| crystal | space group | case | theory | E_vac − E_F [eV] | experiment |
|---|---|---|---|---|---|
| europium chromium arsenide EuCr2As2 | No. 139 | (001) surface plane, a half-occupied layer of Eu termination above As | DFT-r2SCAN | 2.39 | - |
| Mg-Au compound Mg3Au | No. 194 | (10-10) surface plane, a half-occupied layer of Mg termination above Mg2Au | DFT-r2SCAN | 3.28 | - |
| RuAl6 | Cmcm | (001) surface, ending in half a plane of Al over RuAl2 | DFT-r2SCAN | 4.43 | - |
| Ir3Si7 | Im-3m | (110) surface, ending in half a plane of Si over IrSi | DFT-r2SCAN | 4.75 | - |
| calcium iridium silicide Ca2Ir2Si | No. 15 | (110) surface plane, Ca termination above Ir | DFT-r2SCAN | 2.75 | - |
| scandium telluride Sc3Te4 | No. 12 | (001) surface plane, Sc termination above Te | r2SCAN+rVV10 | 3.37 | - |
| SrCu2GeSi | No. 107 | (001) surface plane, a half-occupied layer of Sr termination above Ge | DFT-r2SCAN | 2.32 | - |
| Mg-Ag-Au compound MgAgAu4 | No. 12 | (110) surface plane, Au termination above Ag | DFT-r2SCAN | 4.60 | - |
| scandium platinum silicide ScPtSi | No. 62 | (100) surface plane, a half-occupied layer of Sc termination above PtSi | DFT-r2SCAN | 2.65 | - |
| Zr-Fe-Ga compound Zr6FeGa2 | No. 189 | (0001) surface plane, a half-occupied layer of Zr3Fe termination above Zr3Ga2 | DFT-r2SCAN | 3.20 | - |
| Sc6Se2S | No. 14 | (001) surface plane, a half-occupied layer of Se termination above Sc | DFT-r2SCAN | 2.85 | - |
| NbFe6Ge6 | P6/mmm | (10-10) surface, ending in NbFe2Ge2 over 2 Ge | DFT-r2SCAN | 4.31 | - |
| zirconium palladium oxide Zr4Pd2O | No. 227 | (111) surface plane, 3 Zr termination above ZrO3 | DFT-r2SCAN | 3.34 | - |
| indium telluride In2Te | No. 164 | (01-11) surface plane, In2Te termination above In2Te | r2SCAN+rVV10 | 3.79 | - |
| TiGeSi | No. 15 | (010) surface plane, Ge termination above Ti | DFT-r2SCAN | 4.61 | - |
| yttrium silicide Y5Si3 | No. 193 | (10-11) surface plane, Si termination above Y | DFT-r2SCAN | 3.09 | Y5Si3 (P63/mcm): work function 3.5 eV |
| calcium copper phosphide Ca2Cu6P5 | No. 139 | (101) surface plane, Cu termination above P, P, Cu and Ca | DFT-r2SCAN | 4.19 | - |
| L12-ordered Fe3Pt | - | (110) surface plane, FePt termination above 2 Fe | DFT-r2SCAN | 4.35 | - |
| niobium iron germanide NbFeGe | No. 38 | (010) surface plane, a half-occupied layer of Fe termination above NbFeGe | DFT-r2SCAN | 4.40 | - |
| face-centered cubic strontium | - | (110) surface plane, Sr termination above Sr | DFT-r2SCAN | 2.61 | Sr (Fm-3m): work function 2.74 eV (mean of literature values, surface cleanliness less certain) |
| tantalum gallium carbide Ta3GaC2 | No. 194 | (0001) surface plane, Ta termination above C | DFT-r2SCAN | 4.99 | - |
| B11 TiAu | - | (001) surface plane, Au termination above Ti | DFT-r2SCAN | 4.80 | - |
| Sc2TeSe | No. 160 | (01-15) surface plane, Te termination above ScSe | DFT-r2SCAN | 3.43 | - |
| bismuth titanium oxide BiTi8O7 | No. 65 | (010) surface plane, 2 O termination above 2 Ti | DFT-r2SCAN | 4.16 | - |
| Yb-Ga-Al compound YbGa2Al2 | No. 139 | (101) surface plane, Al termination above Ga | DFT-r2SCAN | 4.44 | - |
| Ca2Zn3Ga | Cm | (001) surface, ending in Ca over Zn | DFT-r2SCAN | 2.83 | - |
| Y-Rh-Al compound Y4RhAl | No. 216 | (111) surface plane, 3 Y termination above RhAl3 | DFT-r2SCAN | 3.33 | - |
| Sc-Ni-Al compound Sc2NiAl8 | No. 123 | (100) surface plane, Sc2NiAl3 termination above 5 Al | DFT-r2SCAN | 4.00 | - |
| CdSnGeAsP | No. 1 | (01-2) surface plane, Ge termination above Sn | DFT-r2SCAN | 4.50 | - |
| tetragonal spinel copper manganite | - | (110) surface plane, Cu termination above 2 O | DFT-r2SCAN | 4.79 | - |
| tantalum gallium carbide Ta2GaC | No. 160 | (01-12) surface plane, Ta termination above C, Ta and Ga | DFT-r2SCAN | 3.84 | - |
| molybdenum diphosphide | No. 36 | (021) surface plane, a half-occupied layer of P termination above P and Mo | DFT-r2SCAN | 5.04 | - |